| formula | space group | case | theory | volume [Å^3/atom] | observed |
|---|---|---|---|---|---|
| W₆MoN₇ | No. 8 | +0.5% uniaxial deformation along [010] | SevenNet-l3i5 (machine-learned potential) | 10 | - |
| GaAlNP | Cm | -0.8% biaxial strain in the (001) plane | MACE-MPA-0 (machine-learned potential) | 15 | - |
| A15 Mo₃Pt | - | - | GGA-PBE | 16 | volume = 15.50 Å³/atom (diffraction) |
| ZrTi₂Si₂Ge | No. 65 | - | GGA-PBEsol | 16 | - |